Simulation summary

Compound  Space group  Case  Functional  Remark  Result  measured
Ba3Al2Sn2  Immm  +0.8% biaxial strain in the (001) plane  PBEsol  -  density of states within about 0.2 eV of the Fermi level 0.385 states/eV per atom; energy relative to the unstrained cell 0.872 meV/atom; mean in-plane stress, positive in tension 0.566 GPa  -
Sn3S2Se  P-3m1  -  LAK  doubtful: it includes the strain energy of another functional's geometry  energy of formation -0.3 eV/atom  -
SeS2  C2  at 4 GPa  GW (G₀W₀@PBE)  -  calculated band gap 1.3 eV  -
cinnabar HgTe  P3121  at 2 GPa  PBEsol  -  calculated smallest direct gap 0.626 eV  HgTe (F-43m) at ambient pressure: band gap = 0 eV (a semimetal, at an unstated temperature)
Zr2FePd3  R-3m  -  WC  -  net moment 0.3 μB/atom  -
ordered Hg0.5Zn0.5SnO2  Imm2  at 3 GPa  LDA  doubtful: the gap is so narrow that the bands may be crossed or inverted  calculated band gap 0.1 eV  -
ordered In0.5Sc0.5N  P3m1  on the lattice of InAlN2  HSEsol  -  calculated smallest direct gap 2.958 eV  -
BiSbS3  -  sheet, +0.8% biaxial strain in its plane  HSE06@PBE  doubtful  electron affinity 5.3 eV  -
CdZnTe2  P3m1  -  r²SCAN  -  calculated smallest direct gap 1.227 eV  -
YTaS4  C2/c  -  LDA  -  volume 20 Å³/atom  -
indium gallium zinc oxide  R3m  -1.6% biaxial strain in the (0001) plane  PBE  -  mean electron mass 0.19 m_e  unstrained InGaZnO4 (amorphous): electron mass = 0.34 m_e
Ta3W2C5  I4/mmm  at 2 GPa  PBE  -  density of states within about 0.2 eV of the Fermi level 0.344 states/eV per atom  -
Ga2AlBAs4  Pm  +1.5% uniaxial strain along [100]  GFN1-xTB (tight binding)  -  energy relative to the unstrained cell 1.153 meV/atom; uniaxial stress, positive in tension 1.220 GPa  -
Nb3ReS4Se4  P3m1  +2% biaxial strain in the (0001) plane, other dimensions held  GFN1-xTB (tight binding)  doubtful: it relaxed to a cell whose proportions differ from the given one's by over 8%  density of states within about 0.4 eV of the Fermi level 0.921 states/eV per atom; energy relative to the unstrained cell 5.198 meV/atom; mean in-plane stress, positive in tension 2.169 GPa  -
ordered Zr0.25Ti0.75N  Cmmm  -0.8% biaxial strain in the (001) plane  r²SCAN  -  longest distance from Ti to its first shell of neighbours 2.168 Å; strain normal to the (001) plane 0.509 %  -
CuC2N2Se2  P-1  on the lattice of CuC2N2S2  LDA  -  density of states within about 0.2 eV of the Fermi level 0.463 states/eV per atom; largest spin moment on one atom 0.000 μB  -
YPt2Sn2  I4/mmm  -  PBE  -  energy of formation -0.6 eV/atom  -
SrPbTi2O6  Pmm2  at 16 GPa  PBE  doubtful  hole mass (harmonic mean over directions) 0.835 m_e  -
Li2ZrWO6  R3  -  PET-MAD-S 1.6 (machine-learned potential)  -  elastic constant C44 81.76 GPa; Poisson's ratio (Hill average) 0.231; longitudinal speed of sound in a polycrystal 6.071 km/s; transverse speed of sound in a polycrystal 3.590 km/s; elastic Debye temperature 537.9 K  -
K2PdC2  P-3m1  -1.5% biaxial strain in the (10-10) plane  PBEsol  -  volume 23 Å³/atom  -
TaWTi2Si4  Pmm2  +2% biaxial strain in the (100) plane  PBE  -  density of states within about 0.2 eV of the Fermi level 0.504 states/eV per atom  -
Ag3Cu3Bi2  Pmm2  -1.5% biaxial strain in the (001) plane  PET-MAD-S 1.6 (machine-learned potential)  -  energy relative to the unstrained cell 1.804 meV/atom; mean in-plane stress, positive in tension -1.036 GPa  -
B4N3P  Cm  +2.4% shear strain between [010] and [100]  r²SCAN  doubtful  mean electron mass 0.43 m_e  -
ordered Ta1.5Nb1.5Pb  R32  -  MACE-MPA-0 (machine-learned potential)  without LO-TO splitting  top optical phonon 136 cm-1  -
Ti2Si3C5  R3m  +2.4% biaxial strain in the (0001) plane, other dimensions held  r²SCAN  -  calculated smallest direct gap 1.398 eV  -
ScGe2NbO8  I-4  -  PBE  doubtful  mean electron mass 1.99 m_e  -
TaRu3  Pm-3m  -  LDA  -  volume 14 Å³/atom  -
IrPtNi2Si4  Pm  +2% biaxial strain in the (100) plane  PBE  -  lattice constant a 5.248 Å; lattice constant b 3.564 Å; lattice constant c 5.992 Å; density 9.141 g/cm³; mean distance to the nearest neighbour 2.382 Å; shortest distance from Ir to its first shell of neighbours 2.353 Å  -
Mn2Pt3Ni3  P4mm  -  PBEsol  -  density of states within about 0.2 eV of the Fermi level 1.002 states/eV per atom; spin polarisation near the Fermi level 17.56 %; largest spin moment on one atom 3.417 μB  -
PbGe  P63/mmc  -  PBEsol  -  density of states within about 0.2 eV of the Fermi level 0.524 states/eV per atom; mean Fermi velocity 10.45 10⁵ m/s; energy relative to the I-4m2 structure 18.69 meV/atom  -
calcium dichloride  Fm-3m  -  AM05  -  calculated band gap 4.8 eV  CaCl2 (Pnnm): band gap = 10.5 eV (single crystal, XPS and quantum yield)
TaV3O8  Cmmm  -0.8% biaxial strain in the (100) plane  PBEsol  -  volume 10 Å³/atom  -